Simulation summary

| crystal | symmetry | case | method | remark | result | measured |
|---|---|---|---|---|---|---|
| face-centered cubic ruthenium metal | - | - | DFT (LDA) | - | mean atomic volume 13.1 A^3/atom | Ru (P63/mmc): volume 13.57 Å³/atom (diffraction) |
| Co6NbTi | P4/mmm, #123 | ε_[001] = +1%, uniaxial | DFT-PBEsol | - | lattice parameter along the a axis 3.545 Å; unit-cell edge length c 7.161 Å; volumetric mass density 9.123 g/cm³; mean nearest-neighbour (NN) spacing 2.501 Å; distance from titanium to the closest atom in its first coordination shell 2.499 Å; distance from Ti to its farthest first-shell neighbor 2.506 Å | - |
| Cu4Co3 | R-3m, #166 | (0001)-plane biaxial strain: +2% | DFT-PBEsol | - | lattice parameter along the a axis 2.517 Å; unit-cell edge length c 43.00 Å; volumetric mass density 9.104 g/cm³; mean nearest-neighbour (NN) spacing 2.506 Å; distance from cobalt to the closest atom in its first coordination shell 2.504 Å; distance from Co to its farthest first-shell neighbor 2.517 Å | - |
| Mo2SrBaO6 | Fm-3m, #225 | - | DFT (LDA) | - | computed bandgap energy 0.00 eV | - |
| PdCo2 | P-3m1, #164 | (0001)-plane biaxial strain: +1.5% | DFT-PBE | - | average DOS within approximately ±0.2 eV of the Fermi level 0.835 states/eV per atom; mean Fermi velocity ⟨vF⟩ 3.833 10⁵ m/s; spin polarization around the Fermi energy -61.86 %; largest atomic spin magnetic moment 1.813 μB | - |
| Al3PAs2 | Imm2 | - | PBEsol0 | - | computed bandgap energy 2.86 eV | - |
| BiSbSeTe2 | - | nanosheet, +1% equibiaxial in-plane strain | DFT-PBE | - | strain energy per atom 1.391 meV atom⁻¹; avg. in-plane σ2D (tension > 0) 0.717 N/m | - |
| BaMg4 | I4/mmm | - | PET-OMat-S (machine-learned potential) | - | mean atomic volume 31.9 A^3/atom | - |
| ThCs2F6 | P-62m, #189 | - | DFT-r2SCAN | - | conduction-band effective mass 1.23 m_0 | - |
| germanium monoselenide (GeSe) | - | nanosheet, -1% equibiaxial in-plane strain | DFT (LDA) | - | computed min. direct gap 2.525 eV | - |
| CdPbSTe | R3m | on the lattice of CdHgSTe | DFT (LDA) | - | mh* (harmonic average over directions) 0.685 m_0 | - |
| Li2H2SbCl | Pm, #6 | under 5 GPa | PET-OMat-S (machine-learned potential) | - | mean atomic volume 14.2 A^3/atom | - |
| ZrHfSr2O6 | Fm-3m, #225 | - | HSE06@PBE | - | computed bandgap energy 5.37 eV | - |
| AlBNAs | R3m, #160 | (0001)-plane biaxial strain: -2.25% | RPBE | without LO-TO splitting | ω_max(Γ) 838 cm-1 | - |
| hexagonal germanium oxide | - | (0001)-plane biaxial strain: +1.2% | HSE06@PBE | - | computed bandgap energy 5.00 eV | unstrained GeO2 (hexagonal, quartz type, P3121): band gap 6.6 eV |
| rock-salt germanium carbide | - | - | DFT-PBEsol | doubtful | average DOS within approximately ±0.2 eV of the Fermi level 0.416 states/eV per atom | - |
| CuRbTe | P4/nmm, #129 | (001)-plane biaxial strain: -0.5% | DFT-HSE06 | - | computed bandgap energy 1.16 eV | - |
| Sn2CdMgP4 | I-4, #82 | (001)-plane biaxial strain: +1% | DFT-PBEsol | - | conduction-band effective mass 0.08 m_0 | - |
| MoWS2Se2 | P-6m2, #187 | - | DFT (LDA) | - | conduction-band effective mass 0.49 m_0 | - |
| Cd2SSe | P3m1 | +2% uniaxial strain along [0001] | revTPSS | - | mean atomic volume 27.6 A^3/atom | - |
| PbGe7 | P3m1, #156 | under 2 GPa | DFT-PBEsol | - | lattice parameter along the a axis 4.053 Å; unit-cell edge length c 13.52 Å; volumetric mass density 6.177 g/cm³; mean nearest-neighbour (NN) spacing 2.469 Å; distance from lead to the closest atom in its first coordination shell 2.619 Å; distance from Pb to its farthest first-shell neighbor 2.681 Å | - |
| Mg2Sb | Fm-3m, #225 | - | WC | - | computed bandgap energy 0.00 eV | - |
| TaNbMo2P4 | P3m1 | +1.8% shear strain between [1-100] and [0001] | DFT-PBEsol | - | average DOS within approximately ±0.2 eV of the Fermi level 0.436 states/eV per atom; strain energy per atom 2.948 meV atom⁻¹; shear stress 3.493 GPa | - |
| NiPtCo2Si4 | Pm, #6 | - | DFT-PBEsol | - | distance from cobalt to the closest atom in its first coordination shell 2.226 Å; distance from Co to its farthest first-shell neighbor 2.812 Å | - |
| α-caesium lead iodide | Pm-3m, #221 | - | r²SCAN+D3(BJ) | - | mean atomic volume 49.9 A^3/atom | CsPbI3 (Pnma): volume 44.39 Å³/atom (293 K, diffraction) |
| In2Al2PBi3 | Pmm2 | - | MACE-MPA-0+D3(BJ) (machine-learned potential) | - | enthalpy of formation 0.03 eV atom⁻¹ | - |
| SnSiPAs | R3m, #160 | - | rev-vdW-DF2 | - | enthalpy of formation 0.07 eV atom⁻¹ | - |
| Hg4SeTe3 | P-43m, #215 | ε_[111] = -2.4%, uniaxial | PBE+D3 | - | strain energy per atom 2.308 meV atom⁻¹; uniaxial stress (tension positive) -1.024 GPa | - |
| SnHfS2Se2 | P3m1, #156 | (0001)-plane biaxial strain: +3%, cell clamped out of plane | PBE+D3(BJ) | without LO-TO splitting | ω_max(Γ) 307 cm-1 | - |
| GeCrTe3 | - | sheet, +1.2% biaxial strain in its plane | DFT (LDA) | - | electron affinity χ 4.92 eV | - |
| cubic Laves phase Mo2Zr | - | ε_[110] = +1.6%, uniaxial | DFT-PBEsol | - | mean atomic volume 17.9 A^3/atom | unstrained Mo2Zr (Fd-3m): volume 18.36 Å³/atom (diffraction) |
| ZnGeN2 | R3m | on the lattice of ZnSiN2 | PBE+D3(BJ) | - | mean nearest-neighbour (NN) spacing 1.827 Å | - |